Within HSE06, K<sub>3</sub>Br<sub>2</sub>ClF<sub>6</sub> [C2/m] is found to have a volume of 24.1 Å³ per atom.
Within r2SCAN+SOC, Mo<sub>9</sub>TiTa<sub>2</sub> [Immm] is found to have a volume of 15.9 Å³ per atom.
SnV<sub>3</sub>N [Pm-3m] was studied in PBEsol, where its volume equals 12.6 Å³ per atom.
Zn<sub>2</sub>MgS<sub>3</sub> [P31m] was studied in PBEsol, where its volume equals 20.3 Å³ per atom.
Within r2SCAN, Cd<sub>2</sub>Be<sub>2</sub>S<sub>3</sub>Se [P3m1] is found to have a volume of 20.3 Å³ per atom.
Within r2SCAN, AlWNbTi [P4mm] is found to have a volume of 16.5 Å³ per atom.
Within vdW-DF, Ta<sub>2</sub>SrBa<sub>3</sub>O<sub>9</sub> [P-3m1] is found to have a volume of 16.4 Å³ per atom. Experimentally, Ta2SrBa3O9 (P63/mmc) has a volume of 16.34 Å³/atom (diffraction).
Within HSE06, ordered In<sub>0.5</sub>Al<sub>0.5</sub>P [P3m1] (at p = 4 GPa) is found to have a volume of 21.9 Å³ per atom.
AlGa<sub>3</sub>Sb<sub>2</sub>As<sub>2</sub> [Amm2] was studied in r2SCAN, where its volume equals 25.8 Å³ per atom.
AgCoBa<sub>2</sub>C [P4/mmm] (at p = 3 GPa) was studied in HSE06, where its volume equals 23.7 Å³ per atom.
Within SevenNet-0 (machine-learned potential), TaRu4CN4 [P3m1] is found to have a volume of 12.4 Å³ per atom.
trigonal RbLaS2 [P-3m1, #164] was studied in PBEsol, where its volume equals 30.1 Å³ per atom. In experiments on RbLaS2 (R-3m), the volume is 30.54 Å³/atom (293 K, diffraction).